Computed values

[PBEsol] orthorhombic GdAlO3 (remark: on the crystal relaxed again in that): static permittivity = 20 [measured: static permittivity 18 (perovskite, ceramic, at microwave frequency)]
[BLYP] pyrite-type RhSe2: energy of formation = -0.3 eV per atom
[r2SCAN+D4] zinc-blende CdS: energy of formation = -0.8 eV per atom [measured: formation enthalpy -147.6 kJ/mol (powder, 298 K, oxide melt drop solution calorimetry)]
[LDA] Sr2CdGe2OS6 in #113: lattice constant a = 9.476 Å, lattice constant c = 6.061 Å [measured: a = 9.592 Å (tetragonal)]